Computed values

formula; symmetry; case; method; remark; result; experiment
B3 beryllium sulfide; -; As replacing S, 3.7% As; mBJ; -; "calculated maximum bandgap in the neighbourhood of the Fermi energy 3.194 eV; calculated highest occupied to lowest unoccupied eigenvalue gap 0.000 eV"; undoped BeS (F-43m): band gap = 5.5 eV
Ga3Se2S; Cm; -; PBEsol+D3(BJ); -; calculated minimum direct energy gap 0.884 eV; -
hexagonal MoSiC2; P63mc; (11-20) slab, 6.2 Å film; optB88-vdW; -; near-Fermi-level density of states (DOS, window half-width ≈ 0.2 eV) 0.462 states/eV per atom; -
MgZnSe2; P3m1; (11-20) surface, 4.1 Å film; HSE06@PBE; -; calculated minimum direct energy gap 3.670 eV; -
rhombohedral SnZnLi3; R3m; (11-20) slab, 6.8 Å film; DFT (PBEsol); -; vacuum work function 3.66 eV; -
monoclinic CdCaBr4; P2/m; -; PET-OMat-S+D3(BJ) (machine-learned potential); -; V/N 30.5 Å³ per atom; -
orthorhombic GaIn2As3; Imm2; (100) slab, 8.4 Å film; AM05; -; calculated band gap Eg 1.13 eV; -
rhombohedral Ga2Cr3Nb3; R32; -; RPBE; doubtful; near-Fermi-level density of states (DOS, window half-width ≈ 0.4 eV) 1.041 states/eV per atom; -
cubic cadmium selenide; F-43m; (110) slab, 8.6 Å film; HSE06@PBE; -; CBM depth below vacuum 4.10 eV; CdSe (P63mc): electron affinity = 4.95 eV (approximate value)
zinc-blende ZnSe; F-43m; neutral Zn-on-Se antisite, 32-atom cell; DFT (PBEsol); -; "calculated maximum bandgap in the neighbourhood of the Fermi energy 1.236 eV; calculated highest occupied to lowest unoccupied eigenvalue gap 0.000 eV"; undoped ZnSe (zincblende, F-43m): band gap = 2.82 eV (0 K)
rhombohedral ordered GaP0.6As0.4; R3m; (11-20) slab, 7.9 Å film; PET-OMAD-S+D3(BJ) (machine-learned potential); -; surface formation energy 1.05 J m⁻²; -
β-copper pyrophosphate; -; (110) slab, 10.4 Å film; DFT (PBE); -; CBM depth below vacuum 6.56 eV; -
orthorhombic NbTiO4; Cmmm; -; DFT (PBEsol); doubtful; near-Fermi-level density of states (DOS, window half-width ≈ 0.4 eV) 0.468 states/eV per atom; -
hexagonal close-packed aluminum; -; neutral vacancy, 36-atom cell; DFT (PBE); -; near-Fermi-level density of states (DOS, window half-width ≈ 0.4 eV) 0.447 states/eV per atom; -
rocksalt silver bromide; -; (001) slab, 8.8 Å film; HSE06@PBE; -; calculated minimum direct energy gap 3.559 eV; bulk AgBr (phase not stated): smallest direct gap = 4.44 eV (4.2 K, exciton peak plus binding energy, optical absorption)
tetragonal LiRbS; P4/nmm; -; DFT (PBEsol); -; "cell length a 4.366 Å; cell parameter along the c axis 7.194 Å"; a = 4.424 Å (X-ray diffraction)
L11 PtCu; R-3m; neutral O interstitial, 32-atom cell, Pt-rich; DFT (PBE); -; formation energy E_f 1.01 eV; -
VNbO4; P21/c; (010) surface, 9.4 Å film; DFT (PBE); -; "near-Fermi-level density of states (DOS, window half-width ≈ 0.2 eV) 0.401 states/eV per atom; DOS spin polarization near EF 98.49 %; largest single-site spin moment (m_max) 1.808 μB"; -
monoclinic ordered Hf0.5Ti0.5Si1.5Ge0.5; Cm; -; r2SCAN+rVV10; -; near-Fermi-level density of states (DOS, window half-width ≈ 0.4 eV) 0.272 states/eV per atom; -
rhombohedral AlScY2O6; R-3; neutral Y-site vacancy, 40-atom cell, from the pure elements; DFT (r2SCAN); -; formation energy E_f 12.96 eV; -
V2CoNi3Sn2; Pn-3m; -; DFT (PBE); -; V/N 13.8 Å³ per atom; -
PtSTe; P3m1; I substituting for Te, 1 in 9; PBE+D3(BJ); -; "cell length a 3.842 Å; cell parameter along the c axis 4.759 Å; doped-site bond distance d_avg, averaged over the 3 nearest neighbours 2.696 Å; ΔV/V (per-atom volumes) 0.781 %"; -
tetragonal Ni2CoFe; P4mm; -; DFT (LDA); -; "near-Fermi-level density of states (DOS, window half-width ≈ 0.2 eV) 1.072 states/eV per atom; average Fermi velocity 2.689 10⁵ m/s; DOS spin polarization near EF -57.60 %; largest single-site spin moment (m_max) 2.396 μB"; -
cubic calcium hydride fluoride (CaHF); F-43m; -; DFT (PBEsol); doubtful: it includes the strain energy of another functional's geometry; E_f -2.27 eV/atom; -